DFT results

1. RbInAs (space group C2/m): HSE calculated Eg (direct) 1.257 eV
2. Rh5RuAl6 (space group Cmmm): SevenNet-l3i5 (machine-learned potential) wavenumber of the lowest-lying optical phonon at the Brillouin zone centre (negative if imaginary) 90.82 cm⁻¹
3. TiRuFe2 (space group P4/mmm): GGA-PBEsol (remark: not the ground state) μ_orb of the most magnetic element 0.061 Bohr magnetons
4. alpha-MnMoO4-type CrVO4 (space group C2/m), at 3 GPa: r²SCAN net magnetic moment μ 0.50 μB per atom
5. magnesium manganese(III) oxide (space group Fd-3m), fixed MgNi₂O₄ cell: LDA DOS within ~0.4 eV of EF 0.602 states/eV per atom, spin polarisation in the vicinity of the Fermi level -78.43 %, max. atomic spin moment ms 1.933 Bohr magnetons
6. MnTe (space group R-3m): LDA DOS within ~0.4 eV of EF 0.558 states/eV per atom, max. atomic spin moment ms 3.814 Bohr magnetons [experiment: MnTe (NiAs type, P63/mmc): ordered moment 5 μB (for Mn)]
7. LiGeP (space group R3m): PET-OMat-S (machine-learned potential) (remark: without LO-TO splitting) ω_max(Γ) 365 cm⁻¹
8. GeSnSTe (space group R3m), +3.6% shear, axes [11-20] and [0001]: PET-OMAD-S (machine-learned potential) strain energy Es 3.156 meV/atom, τ_shear 1.149 GPa
9. Mo3Co4Ni5 (space group P4/mmm), -0.75% uniaxial strain along [110]: EAM (force field) mean atomic volume 12.0 Å^3/atom
10. Ba₂N₆BrF (space group Pm): PET-MAD-S 1.6 (machine-learned potential) Hill-averaged shear modulus GH 15.77 GPa, VRH-averaged elastic modulus E 41.28 GPa, Poisson's ratio (Hill) 0.308, polycrystalline longitudinal elastic wave velocity vl 3.810 km s⁻¹, polycrystalline transverse sound velocity 2.005 km s⁻¹, Debye temperature ΘD from the average sound velocity 248.6 K
11. C₆HBr₂N₃O₆ (space group C2), under 3 GPa pressure: r²SCAN+D3(BJ) cell length a 9.808 angstrom, lattice constant b 7.768 angstrom, lattice parameter c 5.909 angstrom, D_calc 2.816 g/cm3, mean distance to the closest neighbouring atom 1.320 angstrom, min. C–1NN distance 1.077 angstrom [experiment: C6HBr2N3O6 (C2): a = 10.404, b = 8.095, c = 6.319 Å (296.2 K, X-ray diffraction, on the paper's own axes)]
12. Tl₂FeF₅ (space group P4/mmm): LDA+U net magnetic moment μ 0.00 μB per atom
13. In4Al2P3Sb2As (space group R3), -0.75% biaxial strain in the (10-10) plane: HSE calculated Eg (direct) 0.510 eV, strain energy Es 1.239 meV/atom, mean in-plane stress (negative in compression) -0.948 GPa
14. Pd₃InSn₂ (space group P-6m2), under 2 GPa pressure: SOGGA11 mean atomic volume 20.6 Å^3/atom
15. wurtzite indium monophosphide (space group P6₃mc): OFR2 conduction-band effective mass 0.07 mₑ [experiment: InP (P63mc): electron mass 0.078 m_e (nanostructure, along c, magneto-photoluminescence up to 29 T)]
16. Cu₂Ag (space group I4/mmm), fixed Pd₂Ag cell: PET-OMat-S (machine-learned potential) bulk modulus B0 46 GPa
17. MgAu2Al (space group Fm-3m): r²SCAN bulk modulus B0 117 GPa
18. Pd5AuAgIn5 (space group Cm), -0.5% biaxial strain in the (100) plane: r²SCAN DOS within ~0.4 eV of EF 0.362 states/eV per atom, strain energy Es 0.542 meV/atom, mean in-plane stress (negative in compression) -0.978 GPa
19. YbBiO4 (space group I41/amd): r²SCAN mean atomic volume 14.9 Å^3/atom
20. LaNiGa₃ (space group I4mm): r²SCAN mean atomic volume 18.7 Å^3/atom
21. MgRuPtIn (space group P4/mmm): SevenNet-0 (machine-learned potential) (remark: doubtful: it relaxed to a cell whose proportions differ from the given one's by over 8%; without LO-TO splitting) ω_max(Γ) 274 cm⁻¹
22. V2GaS4 (space group I41/amd), -1% uniaxial strain along [110]: PET-OMat-S (machine-learned potential) strain energy Es 0.526 meV/atom, uniaxial normal stress (compression negative) -0.918 GPa
23. Mn₃S₂Te (space group P6₃mc): GGA-PBEsol DOS within ~0.4 eV of EF 0.659 states/eV per atom, spin polarisation in the vicinity of the Fermi level -62.13 %, max. atomic spin moment ms 4.085 Bohr magnetons
24. Ti₅Al (space group Cmmm): r²SCAN (remark: doubtful: the average over energy may be far from the value at the Fermi level itself, and can even change the other way) DOS within ~0.2 eV of EF 1.182 states/eV per atom